Computed values

1. CoPt (space group P-3m1): DFT-r2SCAN (remark: doubtful: it includes the strain energy of another functional's geometry) formation energy -0.06 eV per atom; vs measured: CoPt (P4/mmm): formation enthalpy -25 kJ/mol, or -0.13 eV/atom (thermochemical compilation)
2. Zr3Pt2AuAl3(10-10) slab (space group P-62m), 11.8 Å film: DFT-HSE06 density of states within about 0.2 eV of the Fermi level 0.374 states/eV per atom
3. SrN6 (space group Fddd): DFT-PBEsol volume 14.7 Å³ per atom
4. As14Au2Te19 (space group P1), far pair: r²SCAN+rVV10 (remark: doubtful: the cells may differ in a second way, such as a distortion that only some of them made, so their differences needn't come from the stated change) interaction energy of the pair (negative for attraction) -0.401 eV
5. La2Pd6Al (space group P-3m1): SevenNet-l3i5 (machine-learned potential) lowest optical phonon at the zone centre (negative if imaginary) 71.28 cm⁻¹
6. CdHg3Te4 (space group Amm2): DFT-PBEsol formation energy -0.15 eV per atom
7. Pb2GeBr6 (space group P-31m): r²SCAN+rVV10 elastic constant C33 19.99 GPa, elastic constant C44 5.69 GPa, Poisson's ratio (Hill average) 0.308
8. GaAlNAs (space group Cm), B_Ga (next to 3 N), 1 in 9: DFT-PBEsol substitution energy 0.38 eV
9. Al6SO2Se6 (space group Imm2): DFT-PBEsol formation energy -1.24 eV per atom
10. La2CuSn6 (space group Amm2), (010) surface, 8.9 Å film: r²SCAN+SOC density of states within about 0.2 eV of the Fermi level 0.441 states/eV per atom
11. Zn3Al3Ga2 (space group R-3m): DFT-PBEsol (remark: doubtful: the cell and its end members may not have kept one structure) energy of mixing from Zn3Ga5 and Zn3Al5 in the R-3m structure 0.591 meV/atom
12. La4CoNi3O10 (space group P-1): DFT-HSE06 (remark: doubtful: the cells may be in different spin or electronic states, so their differences needn't come from the stated change) energy of mixing from La2Ni2O5 and La2Co2O5 in the C2/c structure 4.355 meV/atom
13. Ti3Ni (space group Pm-3n), Hf substituting for Ti, 1 in 24: DFT-HSE06 (remark: doubtful: it includes the strain energy of another functional's geometry) substitution energy 0.34 eV
14. NaAsS2 (space group Cc): DD-RSH-CAM calculated widest gap near the Fermi level 2.739 eV, calculated gap between filled and empty levels 2.739 eV; vs measured: NaAsS2 (P21/c): band gap 2.23 eV
15. NbSn2PtSe8 (space group P2/m): rev-vdW-DF2 density of states within about 0.4 eV of the Fermi level 0.403 states/eV per atom
16. KTlO2(11-20) slab (space group R-3m), 5.2 Å film: DFT-HSE06 ionization energy 5.32 eV